Simulation summary

DD-RSH-CAM with spin-orbit coupling gives Cd3ZnS4 (I-42m) a computed excess of the least direct gap over the band gap by DD-RSH-CAM of 0.00 eV.

r²SCAN gives the (110) facet of tetragonal MnV2O4 (I41/amd) an ionization energy of 3.56 eV.

r²SCAN gives the (301) surface of Ta8Ir (I4/mmm) a work function of 4.71 eV.

HSE predicts that Ca12Ti11Sn(BO3)24 (P-1) has a computed band gap of 4.94 eV.

r²SCAN gives AgGaTe2 (I-42d) a formation energy of -0.34 eV/atom. Measurements on it find a formation enthalpy of -140.2 kJ/mol.

r2SCAN+U gives CoSO4·H2O (C2/c) a volume of 9.8 Å³/atom. In the lab, it shows a volume of 9.86 Å³/atom (diffraction).

HSE06 with spin-orbit coupling gives Sc3InS6 (R3) an excess of the least direct gap over the band gap by HSE06 with spin-orbit coupling of 0.46 eV and a narrowing of HSE06's band gap by spin-orbit coupling of 0.02 eV.

r²SCAN gives CuSb (P63/mmc) a density of 7.99 g/cm³, an energy above competing phases of 40 meV/atom, a cohesive energy of 3.18 eV/atom and a states at Fermi level of 0.44 per eV per atom.

HSE gives scheelite-type KRuO4 a net magnetic moment of 0.00 μB/atom.

r²SCAN predicts that LiPd2Ag (I4/mmm) has a volume of 15.0 Å³/atom.

r²SCAN predicts that Co2FeGa (Fm-3m) has a density of 8.88 g/cm³, an energy above competing phases of -14 meV/atom, a cohesive energy of 4.48 eV/atom and a states at Fermi level of 0.34 per eV per atom.

r2SCAN+rVV10 predicts that Ba6AgO2 (C2/c) has a formation energy of -1.26 eV/atom.

r²SCAN gives Cu2CdSiSe3S (Cm) a shear modulus of 27 GPa and a Young's modulus of 72 GPa.

a fit to the RPA's screening (on r2SCAN's bands) predicts that CdZn4Te4Se (Imm2) has an inverse range of the screening of 1.17 Å⁻¹.

GW (G0W0@r2SCAN) predicts that β-Ga2Se3 (Cc) (start: r²SCAN) has a computed band gap of 2.45 eV. Experimentally, it has a band gap of 2.04 eV (β, 77 K, indirect, electroabsorption).

r2SCAN, against HSE06's band edges predicts that substitutional N on the O site in Cu2MoO4 (Fddd) has a defect's deepest level, from the nearer band edge of 0.93 eV, a defect's acceptor level, above the valence-band top of 0.93 eV, a defect's classical barrier to capture of 1.92 eV and a peak energy of the acceptor's emission of 1.36 eV.

r²SCAN predicts that a neutral vacant O site in Pd2InO4 (I41/a) (O-rich) has a formation energy of 2.29 eV.

r²SCAN gives ErNi4P2 (P42/mnm) a density of 8.77 g/cm³, an energy above competing phases of -1 meV/atom and a states at Fermi level of 0.69 per eV per atom.

r²SCAN gives the (103) facet of Sc3Ir4Zn (P4/mmm) a work function of 4.20 eV.

r²SCAN predicts that the (111) facet of Ta3CoAl2C (Fd-3m) (remark: on the Ta side of (111), with the saddle 0.69 eV below the gas) has a barrier to splitting gaseous NH3 in r2SCAN of 0.00 eV.

r²SCAN gives the (001) facet of RbY3O5 (Pnma) (on: cation) (remark: with the H2O and NH3 split) an adsorption energy of H2O on a metal or metalloid ion less that of NH3 of -0.96 eV.

r2SCAN+rVV10 predicts that Na6MgZr3Si2O8(PO4)4 (P1) has a shear modulus of 52 GPa and a Young's modulus of 128 GPa.

r²SCAN predicts that weberite-type La3NbO7 (Pnma) has a density of 6.20 g/cm³, an energy above competing phases of -36 meV/atom and a cohesive energy of 7.04 eV/atom.

r²SCAN gives Cd as a dilute alloying solute in Ti3GaC2 MAX phase a heat of solution of Cd of 0.16 eV, a heat of solution of Cd at saturation of 0.32 eV and a change of volume by one atom of Cd of 4.6 Å³.